Calculated properties

Compound	Space group	Case	Theory	Remark	Result	expt.
MgWCl6	R-3	-	PBEsol+U	-	electronic density of states near the Fermi level (within about 0.2 eV) 1.239 states/eV per atom	-
Zr-Cu-Ag compound ZrCuAg	I4mm, #107	lattice fixed to that of ZrPdAg	GGA-PBEsol	-	electronic density of states near the Fermi level (within about 0.2 eV) 0.539 states/eV per atom; mean Fermi velocity ⟨v<sub>F</sub>⟩ 2.223 10⁵ m/s; orientationally averaged unscreened plasma frequency 2.017 eV; orientation-averaged ρλ product 33.75 10⁻¹⁶ Ω m²; resistivity–mean free path product in the basal plane 25.82 10⁻¹⁶ Ω m²; ρλ product along [001] 87.44 10⁻¹⁶ Ω m²	-
Sc<sub>2</sub>CrN<sub>3</sub> (scandium chromium nitride)	I4/mmm, #139	-	rVV10	not the ground state	electronic density of states near the Fermi level (within about 0.2 eV) 0.247 states/eV per atom; spin polarisation near the Fermi level 64.85 %; largest on-site spin moment 2.547 Bohr magnetons	-
Ba-Pd-Ni-Ga compound BaPdNiGa	R3m, #160	-	BEEF-vdW	-	electronic density of states near the Fermi level (within about 0.2 eV) 0.550 states/eV per atom; mean Fermi velocity ⟨v<sub>F</sub>⟩ 4.322 10⁵ m/s	-
SnSi<sub>4</sub>Ge<sub>2</sub>C	Pm, #6	under biaxial strain of +1% in the (001) plane	GGA-PBEsol	-	electronic density of states near the Fermi level (within about 0.2 eV) 0.130 states/eV per atom; ΔE vs. the undeformed cell 1.865 meV/atom; average in-plane stress (σ<sub>xx</sub> + σ<sub>yy</sub>)/2 (tensile > 0) 1.671 GPa	-
Sn<sub>2</sub>PbSi (tin lead silicide)	I-42d, #122	uniaxial strain ε = +2% along [110]	OFR2	-	electronic density of states near the Fermi level (within about 0.2 eV) 0.071 states/eV per atom	-
Au-Sn-In compound AuSn<sub>2</sub>In	I-4m2, #119	lattice fixed to that of AuAg<sub>2</sub>In	HSE06 hybrid DFT	-	electronic density of states near the Fermi level (within about 0.2 eV) 0.268 states/eV per atom	-
Ta<sub>2</sub>CO	P4/mmm, #123	-	r2SCAN meta-GGA	-	electronic density of states near the Fermi level (within about 0.2 eV) 0.451 states/eV per atom; mean Fermi velocity ⟨v<sub>F</sub>⟩ 6.513 10⁵ m/s	-
TiInSb (titanium indium antimonide)	P4/nmm, #129	-	DFT-LDA	-	electronic density of states near the Fermi level (within about 0.2 eV) 0.828 states/eV per atom	-
Ti-Sn compound Ti<sub>2</sub>Sn	Cmmm, #65	-	HSE06 hybrid DFT	-	electronic density of states near the Fermi level (within about 0.2 eV) 0.679 states/eV per atom	-
TiAl3-type VPd<sub>3</sub>	-	-	HISS	-	electronic density of states near the Fermi level (within about 0.2 eV) 0.270 states/eV per atom; spin polarisation near the Fermi level -32.91 %; largest on-site spin moment 2.444 Bohr magnetons	-
Pt-Ni-Cu-Al compound PtNiCuAl<sub>3</sub>	Amm2, #38	-	GGA-PBEsol	-	electronic density of states near the Fermi level (within about 0.2 eV) 0.326 states/eV per atom; orientationally averaged unscreened plasma frequency 6.484 eV; orientation-averaged ρλ product 9.526 10⁻¹⁶ Ω m²	-
KAg<sub>2</sub>CuO<sub>2</sub> (potassium silver copper oxide)	I4/mmm, #139	lattice fixed to that of KNa<sub>2</sub>CuO<sub>2</sub>	SOGGA	-	electronic density of states near the Fermi level (within about 0.2 eV) 0.149 states/eV per atom	-
Ni<sub>4</sub>CdSb (nickel cadmium antimonide)	C2/m, #12	-	SOGGA	-	electronic density of states near the Fermi level (within about 0.2 eV) 0.741 states/eV per atom	-
YFeSi	P4/nmm	-	DFT-LDA	-	electronic density of states near the Fermi level (within about 0.2 eV) 0.973 states/eV per atom	-
Mg<sub>2</sub>La<sub>2</sub>Ag<sub>3</sub>AuIn<sub>2</sub>	C2, #5	lattice fixed to that of Mg<sub>2</sub>La<sub>2</sub>Ag<sub>3</sub>AuAl<sub>2</sub>	r2SCAN meta-GGA	-	electronic density of states near the Fermi level (within about 0.2 eV) 0.676 states/eV per atom	-
IrPtSi2	Pmc21	-	BEEF-vdW	-	electronic density of states near the Fermi level (within about 0.2 eV) 0.158 states/eV per atom	-
Ti-Mn-Co-Sn compound TiMnCoSn	F-43m, #216	-	GGA-PBEsol	-	electronic density of states near the Fermi level (within about 0.2 eV) 0.306 states/eV per atom; mean Fermi velocity ⟨v<sub>F</sub>⟩ 1.520 10⁵ m/s	-
Nb-Rh-Zn compound NbRh<sub>2</sub>Zn	P4/mmm, #123	-	r2SCAN+SOC	-	electronic density of states near the Fermi level (within about 0.2 eV) 0.768 states/eV per atom; mean Fermi velocity ⟨v<sub>F</sub>⟩ 4.831 10⁵ m/s	-
V-Ni compound VNi<sub>2</sub>	Cmcm, #63	-	GGA-PBEsol	-	electronic density of states near the Fermi level (within about 0.2 eV) 0.859 states/eV per atom; spin polarisation near the Fermi level 6.28 %; Voigt–Reuss–Hill shear modulus 90.35 GPa; VRH Young's modulus 239.9 GPa; largest on-site spin moment 0.350 Bohr magnetons; Voigt-Reuss-Hill Poisson ratio ν<sub>VRH</sub> 0.328	-
InB<sub>4</sub>NSb<sub>4</sub>	R3m, #160	-	HSE06 hybrid DFT	-	electronic density of states near the Fermi level (within about 0.2 eV) 0.031 states/eV per atom	-
Ta-Mo compound TaMo<sub>8</sub>	I4/mmm, #139	-	HSE06 hybrid DFT	-	electronic density of states near the Fermi level (within about 0.2 eV) 0.392 states/eV per atom; Voigt–Reuss–Hill shear modulus 134.8 GPa; VRH Young's modulus 348.2 GPa; stiffness matrix element C11 513.1 GPa; stiffness matrix element C12 158.9 GPa; stiffness matrix element C13 162.3 GPa	-
Nb<sub>4</sub>TiN<sub>5</sub> (niobium titanium nitride)	Amm2, #38	-	SCAN+rVV10	-	electronic density of states near the Fermi level (within about 0.2 eV) 0.382 states/eV per atom	-
CrNi2Ag	P4/mmm	at 5 GPa	HSE06 hybrid DFT	-	electronic density of states near the Fermi level (within about 0.2 eV) 0.515 states/eV per atom; mean Fermi velocity ⟨v<sub>F</sub>⟩ 4.376 10⁵ m/s	-
Ti-Ag compound TiAg<sub>3</sub>	P6<sub>3</sub>/mmc, #194	under biaxial strain of +1% in the (0001) plane	HSE06 hybrid DFT	-	electronic density of states near the Fermi level (within about 0.2 eV) 0.434 states/eV per atom; spin polarisation near the Fermi level 11.24 %; largest on-site spin moment 1.572 Bohr magnetons	-
Mn-Co-Zn compound Mn<sub>2</sub>CoZn	P4mm, #99	pressurized to 2.5 GPa	r2SCAN meta-GGA	-	electronic density of states near the Fermi level (within about 0.2 eV) 0.803 states/eV per atom; mean Fermi velocity ⟨v<sub>F</sub>⟩ 2.518 10⁵ m/s; spin polarisation near the Fermi level -52.17 %; largest on-site spin moment 3.869 Bohr magnetons	-
GaSb (gallium antimonide)	R-3m, #166	-	AM05	-	electronic density of states near the Fermi level (within about 0.2 eV) 0.038 states/eV per atom	-
SrAuP (strontium gold phosphide)	P-6m2, #187	-	AM05	-	electronic density of states near the Fermi level (within about 0.2 eV) 0.285 states/eV per atom; mean Fermi velocity ⟨v<sub>F</sub>⟩ 4.079 10⁵ m/s; Voigt–Reuss–Hill shear modulus 39.69 GPa; VRH Young's modulus 100.4 GPa; stiffness matrix element C11 153.7 GPa; stiffness matrix element C12 66.76 GPa	-
TiO (titanium oxide)	P-6m2, #187	-	revTPSS	-	electronic density of states near the Fermi level (within about 0.2 eV) 0.033 states/eV per atom	-
W2Ru5Ag	Amm2	-	DFT-LDA	-	electronic density of states near the Fermi level (within about 0.2 eV) 0.809 states/eV per atom	-
Cu-Pt compound Cu<sub>2</sub>Pt	Cmcm, #63	-	BEEF-vdW	-	electronic density of states near the Fermi level (within about 0.2 eV) 0.295 states/eV per atom	-
Cu2Sb-type MnAlGe	P4/nmm	at 20 GPa	HSE06 hybrid DFT	-	electronic density of states near the Fermi level (within about 0.2 eV) 0.223 states/eV per atom; spin polarisation near the Fermi level 45.57 %; largest on-site spin moment 2.872 Bohr magnetons	MnAlGe (P4/nmm) at ambient pressure: ordered moment = 1.4 μB (powder, for Mn, neutron diffraction)